[DFT (LDA)] Ba3SrTa2O9 (space group P-3m1) (remark: doubtful: it includes the strain energy of another functional's geometry): ΔEf = -3.3 eV/atom
[DFT-PBEsol] LaAgOS (100) (space group P4/nmm), d_slab = 16.4 Å (remark: doubtful: it includes the strain energy of another functional's geometry): specific surface energy = 1.1 J/m^2
[DFT (LDA)] ordered ZnSi0.5Ge0.5P2 (space group I-4): incompressibility = 93 GPa
[LAK] In2AlPSb2 (010) (space group Imm2), d_slab = 11.0 Å (remark: doubtful: it includes the strain energy of another functional's geometry): specific surface energy = 0.6 J/m^2
[DFT-r2SCAN] PtSn4 (space group Ccce): atomic volume = 24 Å3/atom; vs measured: volume = 23.39 Å³/atom (diffraction)
[DFT-PBEsol] ordered Ta0.5Nb0.5C (11-20) (space group P-6m2), d_slab = 9.3 Å: density of states within about 0.2 eV of the Fermi energy = 0.355 states/eV per atom
[DFT-PBE] TiNi2AuZn2 (space group P4mm), neutral B at an interstitial site, 24-atom cell, μi = μi(pure element): E_form = 0.3 eV
[DFT (LDA)] In4Sn (space group C2/m), (010) surface, 3.6 Å film: vacuum work function = 4.2 eV